Computed values

Crystal; Space group; System; experimental value; Method; Remark; Result
STa2Te3; P3m1; -; -; PBE+D3(BJ); -; density of states within about 0.4 eV of the Fermi level 0.578 states/eV per atom
As2CaPd2; -; (100) thin film, about 9 Å thick (on the ordered crystal's own axes), with Si for the outermost As; -; DFT-LDA; -; work function 4.33 eV
Ca2CuO2Cl2 (CCOC); I4/mmm; (100)-oriented surface, 7.7 Å film; -; DFT (PBEsol); -; "mean distance to the nearest neighbour 2.257 Å; distance between the film's outermost nuclei 6.771 Å; shortest distance between two atoms 1.900 Å"
CoCu2Ti; Pmmm; (110)-oriented surface, 4.3 Å film; -; revPBE; doubtful; magnetic moment 0.02 μB/atom
hexagonal lanthanum(III) oxide; -; (0001)-oriented surface, 12.1 Å film; -; SevenNet-l3i5 (machine-learned potential); -; surface energy 0.63 J/m2
B19 PdTi; Pmma; (001)-oriented surface, 9.8 Å film; -; DFT (PBE); -; density of states within about 0.2 eV of the Fermi level 1.215 states/eV per atom
AsSiTa; P4/nmm; (100)-oriented surface, 3.5 Å film; -; rVV10; -; work function 4.87 eV
Hf3Se8Zr; P-3m1; 2D form, 2 layers; -; DFT-LDA; -; ionization potential 5.70 eV
Co3Mn; Pm-3m; -; Co0.75Mn0.25 (alloy, Fm-3m): ordered moment 0.6 μB (for Co, average moment); DFT (PBE); doubtful: the run may have ended in a false, metastable or unconverged electronic or spin state; "density of states within about 0.4 eV of the Fermi level 1.883 states/eV per atom; largest spin moment on one atom 0.009 μB; energy of mixing from Mn and Co in the Fm-3m structure 131.4 meV/atom"
BiNaY; I4/mmm; (100)-oriented surface, 9.6 Å film; -; DFT (PBE); -; work function 3.25 eV
Al2MgN8Si3Zn2; Pm; -; -; PBE+D3; doubtful: it includes the strain energy of another functional's geometry; energy of mixing from Zn3Al2Si3N8 and Mg3Al2Si3N8 in the Pm structure 0.219 meV/atom
Pt5Rh3; I4/mmm; neutral Rh vacancy defect (Vac(Rh)) (next to 10 Pt and 2 Rh), under -0.5% of biaxial strain in the (001) plane, 32-atom cell, Rh-rich; -; DFT-LDA; doubtful: it includes the strain energy of another functional's geometry; formation energy 1.17 eV
PbS2Sn; Amm2; 2D form, 1 layer; -; r2SCAN+rVV10; doubtful; electron affinity 2.38 eV
InAlGa2P4; Cm; (010) surface, 9.9 Å film; -; DFT (PBE); -; surface energy 0.61 J/m2
Pb5Se3Te2; C2/m; -; -; DFT (PBE); -; "lattice constant a 14.88 Å; lattice constant b 4.489 Å; lattice constant c 11.02 Å; density 7.921 g/cm³; mean distance to the nearest neighbour 3.129 Å; β of the conventional cell 119.5 °"
AsB12P; R3m; -; -; DFT-LDA; -; "computed widest gap near the Fermi level 2.553 eV; computed gap between filled and empty levels 2.553 eV"
titania(B); C2/m; (110)-oriented surface, 7.1 Å film; TiO2 (P42/mnm): ionisation energy 8.2 eV ((110) face); DFT (PBEsol); -; ionization potential 7.37 eV
NiPtSi2; Pmn21; (010)-oriented surface, 10.8 Å film; -; PET-OMat-S (machine-learned potential); -; surface energy 1.59 J/m2
Mg2S3SeZn2; P3m1; (11-20)-oriented surface, 5.9 Å film; -; WC; -; electron affinity 2.99 eV
CGeSi2; P3m1; Sb substitutional on Ge (Sb(Ge)), 1 in 9; -; PBE+D3(BJ); -; density of states within about 0.4 eV of the Fermi level 0.261 states/eV per atom
Cl8I3Sb; P-1; O substitutional on Cl (O(Cl)) (site 2 of 4), 1 in 24; -; r2SCAN+D3(BJ)-ATM; doubtful: it includes the strain energy of another functional's geometry; substitution energy 1.08 eV
As5Ga6N; P31m; -; -; mBJ; -; electron effective mass 0.11 m_e
Heusler Co2MnSi; -; (110)-oriented surface, 7.9 Å film; -; SevenNet-0 (machine-learned potential); -; surface energy 1.76 J/m2
HfSi4Ti; Amm2; neutral Ti antisite on the Hf site (Ti(Hf)), 30-atom cell, from the pure elements; -; DFT (PBEsol); -; formation energy 0.09 eV